DFT results

Ge3Si (P3m1), -3% biaxial strain in the (0001) plane
functional: DFT (PBEsol)
mean atomic volume: 21 Å3/atom

tetragonal lanthanum rhodium germanide (LaRh2Ge2) (I4/mmm, no. 139)
functional: DFT (PBEsol)
mean atomic volume: 18 Å3/atom

trigonal InAlNSb (P3m1, no. 156)
functional: DFT (PBEsol)
mean atomic volume: 21 Å3/atom

cristobalite-type BAsO4 (I-4), at 3 GPa
functional: MS2
mean atomic volume: 11 Å3/atom
measured: BAsO4 (I-4) at ambient pressure: volume = 11.26 Å³/atom (diffraction)

cubic Li2S, at 15 GPa
functional: WC
mean atomic volume: 12 Å3/atom
measured: Li2S (Fm-3m) at ambient pressure: volume = 15.62 Å³/atom (diffraction)

orthorhombic indium gallium aluminum antimonide (InGaAlSb3) (Imm2, no. 44)
functional: DFT (PBE)
mean atomic volume: 32 Å3/atom

tetragonal LaSnPb2 intermetallic (P4/mmm, no. 123)
functional: DFT-LDA
mean atomic volume: 27 Å3/atom

zinc-blende CdSe (F-43m), -0.8% uniaxial strain along [001]
functional: PW91
mean atomic volume: 30 Å3/atom
measured: unstrained CdSe (P63mc): volume = 28.05 Å³/atom (diffraction)

hcp Sc (P6_3/mmc, no. 194)
functional: r2SCAN meta-GGA
mean atomic volume: 25 Å3/atom
measured: volume = 25.00 Å³/atom (diffraction)

Ti2NbCN2 (P3m1)
functional: PET-OMat-S (machine-learned potential)
mean atomic volume: 10 Å3/atom

α-Ti (P63/mmc)
functional: GFN1-xTB (tight binding)
mean atomic volume: 18 Å3/atom
measured: volume = 17.66 Å³/atom (diffraction)

α-GaN, -1% uniaxial strain along [0001]
functional: DFT (PBE)
mean atomic volume: 12 Å3/atom
measured: unstrained GaN (P63mc): volume = 11.52 Å³/atom (diffraction)